Task: estimate the RPBE result for the (10-10) surface of LaPd2Al3 (P6/mmm).
Answer: E_ads(C) from RPBE 2.21 eV

Measurements on ZrOS (P213) find a volume of 15.40 Å³/atom (diffraction).
Task: estimate the r2SCAN+D4 result for tetragonal ZrOS (No. 129).
Answer: V/N 13.7 Å³ per atom

Task: estimate the GGA-PBE result for the (103) surface of BaNi2Si2 (I4/mmm) (no spin).
Answer: specific surface energy 0.70 J m⁻²

Q: What does VASP (PBE) give for 0.92 µm of Ga4AsP3, doped to 1e15 cm⁻³ (remark: an upper limit)?
A: The log₁₀ tunnelling current density at breakdown is -20 A/cm².

Task: estimate the r2SCAN+rVV10 result for an orthorhombic Ba₂AuO₂Br(110) slab (No. 71).
Answer: specific surface energy 0.66 J m⁻²

Q: What does r2SCAN+rVV10 give for the (010) surface of CrB-type YbSi (Cmcm)?
A: The specific surface energy is 0.96 J m⁻².

Task: estimate the VASP (PBE, half hole) result for the Cl–Si–O–Si(NH)–F dimer structure under −1% strain.
Answer: O 1s core-level shift -0.75 eV and left-atom Si 2p core level shift 1.77 eV

Q: What does r²SCAN give for Rh3Ga4 (R-3m)?
A: The V/N is 14.8 Å³ per atom.

Q: What does r²SCAN give for monoclinic AgAlGe₂O₆ (No. 15)?
A: The crystallographic density Dx is 5.48 g/cm3, the E_compound − E_competing phases is 54 meV per atom and the cohesive energy per atom is 5.04 eV atom⁻¹.

Q: What does r²SCAN give for the (001) surface of ZrGeSb (I4/mmm)?
A: The r2SCAN activation energy for H₂ dissociation from the gas phase is 0.73 eV, the transition-state energy ETS for dissociative adsorption of H₂ (r²SCAN) is 0.73 eV and the r2SCAN final-state (FS) energy of H₂ split into neighbouring adsorbates is -0.36 eV.

Q: What does HSE06 defect energies in mass action give for 4H-SiC, doped with 10^19.2 cm⁻³ Al, grown at 1600 °C with anion share 1 and 10^−1 bar of hydrogen, annealed at 1200 °C (remark: hydrogen from H2 or its compound with the anion, whichever gives it the lower chemical potential; in holes, at the solubility limit)?
A: The common logarithm of the doping limit per cubic centimetre is 18.28.

Task: estimate the r2SCAN+rVV10 result for rhombohedral Ba₂LaN₂ (No. 166).
Answer: magnetic moment per atom 0.00 μB per atom

Q: What does HSE06, with the vacuum from r2SCAN+rVV10 give for a tetragonal Na₂SrCaAs₂(001) slab (No. 129)?
A: The IP (HSE06) is 2.41 eV and the electron affinity (EA) from the HSE06 hybrid functional is 0.97 eV.

Task: estimate the DFT code (r2SCAN) result for (Ga, Sn)-codoped Ge (N_Ga = 10^20.45 cm⁻³, N_Sn = 10^20 cm⁻³, T_growth = 750 °C) (remark: an upper limit).
Answer: log₁₀ of the charge carried by compensating defects in e per cm³ 12

Task: estimate the r²SCAN result for orthorhombic SrSnO3 (Pnma).
Answer: shear modulus 86 GPa and Young's modulus 218 GPa

Task: estimate the HSE06+D3 result for Cd2Ga2S5 (C2).
Answer: magnetic moment per atom 0.00 μB per atom

Q: What does r²SCAN give for tetragonal TmCuAs₂ (No. 139)?
A: The crystallographic density Dx is 8.76 g/cm3, the E_compound − E_competing phases is 19 meV per atom and the Fermi-level density of states is 0.17 per eV per atom.

Q: What does our DFT code (PBEsol) give for HfO2: monoclinic HfO2 with 1 F, 3 O and 1 Si added, and 1 Hf removed, in charge state −1, structure 520d21?
A: The E − E_start is -2.68 eV.

Task: estimate the r²SCAN result for LaRuGe (P4/nmm).
Answer: crystallographic density Dx 7.79 g/cm3, E_compound − E_competing phases -23 meV per atom, cohesive energy per atom 5.45 eV atom⁻¹ and Fermi-level density of states 0.81 per eV per atom

Task: estimate the HSE result for rhombohedral Zn₃BeS₄ (No. 160).
Answer: theoretical minimum direct band gap 3.88 eV

Q: What does VASP (PBE) give for Au on Pd(100), at 330 K and 0.003 ML/s?
A: The E_diff (terrace) is 0.601 eV, the step-down diffusion barrier is 0.497 eV, the log10 of the island density in cm⁻² is 12.19, the uncovered fraction of the seed surface after depositing 1 ML is 1.38 % and the fraction of atoms exchanged into the seed layer is 0.0 %.

Q: What does r²SCAN give for monoclinic GaAl₃O₆ (No. 8)?
A: The V/N is 9.6 Å³ per atom.

Q: What does GGA-PBEsol give for LaGaAl (P-6m2)?
A: The crystallographic density Dx is 5.49 g/cm3 and the Fermi-level density of states is 0.56 per eV per atom.

Q: What does our DFT code (PBEsol) give for Si: the Si(001) surface with 6 O added, structure 4a42e1?
A: The E − E_start is -0.09 eV.